First-principles data

Compound, Symmetry, Case, measured, Functional, Remark, Result
SnSiGe2, "P-4m2, tetragonal", -, -, DFT-LDA, -, volume 23.7 Å³/atom
Mo2S3Se, "P2/m, monoclinic", "2D form, 2-layer slab", -, DFT-LDA, -, electron affinity 4.55 eV
hexagonal FeGe, P6/mmm, "(10-10) surface, 15.8 Å film", -, GGA-PBE, -, net magnetic moment 0.77 μB/atom
Si2Ge2H, -, "2D form, Br-terminated in place of the outermost H", -, GGA-PBEsol, -, electron affinity 4.96 eV
Pt2GeSi, "Pmma, orthorhombic", "(100) face, 7.4 Å thick layer", -, r²SCAN, -, work function 5.01 eV
Zr2N, P42/mnm, "(001) surface, 8.2 Å film", -, GGA-PBEsol, -, work function 3.12 eV
Mg2Zn3S5, R3m, "Br substituting for S (site 5 of 5), 20% Br", -, r²SCAN, -, lattice constant a 3.921 Å; lattice constant c 51.22 Å; mean distance from the doped site to its 4 nearest neighbours 2.810 Å; change in volume per atom 9.332 %
Pt2SSe2Te, "Pm, monoclinic", -, -, PBE+D3(BJ), -, density of states within about 0.4 eV of the Fermi level 0.281 states/eV per atom; shear modulus (Hill average) 40.83 GPa; Young's modulus (Hill average) 101.7 GPa
GeSiO4, "Pmn21, orthorhombic", "(100) face, 7.0 Å thick layer", -, HSE06@PBE, -, calculated band gap 2.92 eV
Ti3LiS6, "P-3m1, trigonal", "Zr replacing Ti (site 1 of 2), site fraction 1/12", -, r²SCAN, -, density of states within about 0.4 eV of the Fermi level 0.334 states/eV per atom
BAlN2, -, "(11-20) film, about 9 Å thick (on the ordered crystal's own axes)", -, PBE0@PBE, -, ionization energy 6.38 eV
YTiGe, P4/nmm, "(100) surface, 8.0 Å film", -, r²SCAN, -, work function 3.58 eV
beta-Si3N4, P63/m, -, "formation enthalpy = -828 kJ/mol, or -1.226 eV/atom (powder, 298.15 K, fluorine combustion calorimetry)", MACE-MPA-0+D3(BJ) (machine-learned potential), -, formation energy -1.29 eV/atom
NiAs-type chromium(II) selenide, -, -, "a = 3.68, c = 6.02 Å (NiAs type, given for 50-53.5 at% Se), density = 6.1 g/cm³", GGA-PBE, not the ground state, lattice constant a 3.770 Å; lattice constant c 6.116 Å; density 5.778 g/cm³; mean distance to the nearest neighbour 2.660 Å; shortest distance between two atoms 2.660 Å
wurtzite aluminum antimonide, -, "(11-20) face, 6.5 Å thick layer", AlSb (F-43m): ionisation energy = 5.2 eV, WC, -, ionization energy 4.92 eV
AgBiAsI, R3m, "(11-20) surface, 8.3 Å film", -, GGA-PBEsol, "doubtful: the cells may differ in a second way, such as a distortion that only some of them made, so their differences needn't come from the stated change", calculated band gap 0.52 eV
GaAl4P3As2, Imm2, "(100) surface, 4.0 Å film", -, revPBE, doubtful: it includes the strain energy of another functional's geometry, surface energy 0.54 J/m2
ZrHfP2Cl2, "Pm, monoclinic", -, -, PBE+D3(BJ), without LO-TO splitting, highest zone-center phonon frequency 353 cm-1
Mo3WS4Te4, "P3m1, trigonal", "Cl replacing S (site 3 of 4), site fraction 1/16", -, rVV10, doubtful, net spin moment of the cell 0.235 μB; largest spin moment on one atom 0.072 μB
aluminum arsenide, -, -, volume = 22.67 Å³/atom (diffraction), PET-MAD-S 1.6 (machine-learned potential), -, volume 22.9 Å³/atom
SnSi4C5, "P3m1, trigonal", "Ga replacing Si (site 3 of 4), site fraction 1/12", -, GGA-PBE, doubtful: it includes the strain energy of another functional's geometry, substitution energy 1.96 eV
ZnHgS2, "P3m1, trigonal", -, -, GGA-PBEsol, -, bulk modulus 66 GPa
BeZn2S3, P3m1, "(11-20) surface, 7.3 Å film", -, GGA-PBEsol, -, electron affinity 3.23 eV
GeSi3, "C2/m, monoclinic", -, -, GGA-PBE, -, volume 21.3 Å³/atom